DFT results

formula, space group, method, remark, result, experimental value
epsilon-FeSi, -, r2SCAN+D3, without LO-TO splitting, highest phonon wavenumber at q = 0 (without LO–TO splitting) 496 cm^-1, "highest zone-centre phonon = 436 cm⁻¹ (cubic B20, Raman scattering)"
MoPt2-type Pt2V, #71, HSE06+D3, -, local spin moment on V 1.39 μ_B, -
orthorhombic SiS2, -, r2SCAN+D3, -, lattice parameter along the a axis 5.499 Å; unit cell dimension b 9.601 Å; c-axis lattice parameter 5.517 Å, "a = 5.564 Å (structure determination, on the paper's own axes)"
InAs, -, AM05, -, atomic volume 28 Å3/atom, volume = 27.79 Å³/atom (diffraction)
stolzite (WPbO4), -, r2SCAN0, -, bulk modulus K 78 GPa, "bulk modulus = 66 GPa (powder, equation of state fitted to measured pressure-volume data)"
beryllonite (BeNaPO4), -, DFT-PBEsol, -, calculated direct band gap 5.66 eV, -
inverse spinel NiFe2O4, Imma, DFT-r2SCAN, -, lattice parameter along the a axis 5.886 Å; unit cell dimension b 5.885 Å; c-axis lattice parameter 8.264 Å, -
Mn7SiO12, #142, DFT-r2SCAN, -, crystal cohesive energy 5.29 eV per atom, -
WZnO4, #13, DFT-PBEsol, -, longitudinal velocity of sound 5.37 km/s; S-wave velocity VS 2.62 km/s; Debye temperature (ΘD) 391 K, -
CuCd(SeO3)2, P21/c, DFT-r2SCAN, -, local spin moment on Cu 0.67 μ_B, -
LaSbS2Br2, #14, BEEF-vdW, -, calculated band gap Eg 2.2 eV, -
Sn3ZnCs2Se8, #19, vdW-DF2, -, lattice parameter along the a axis 8.088 Å; unit cell dimension b 13.204 Å; c-axis lattice parameter 19.317 Å, "a = 7.815, b = 12.653, c = 18.375 Å (293 K, diffraction, on the paper's own axes)"
hexagonal close-packed Tb, -, PBE+D3, -, bulk modulus K 41 GPa, "bulk modulus = 38.7 GPa (α, close-packed hexagonal, 300 K)"
cubic ZnS, -, LAK, -, zone-centre transverse optical phonon frequency 270 cm^-1, "zone-centre TO phonon = 274 cm⁻¹ (cubic, 300 K)"
Bi2Ca, #63, DFT-r2SCAN, -, formation enthalpy -0.6 eV per atom, -
orthorhombic MnGdO3, -, BEEF-vdW, -, formation enthalpy -2.7 eV per atom, -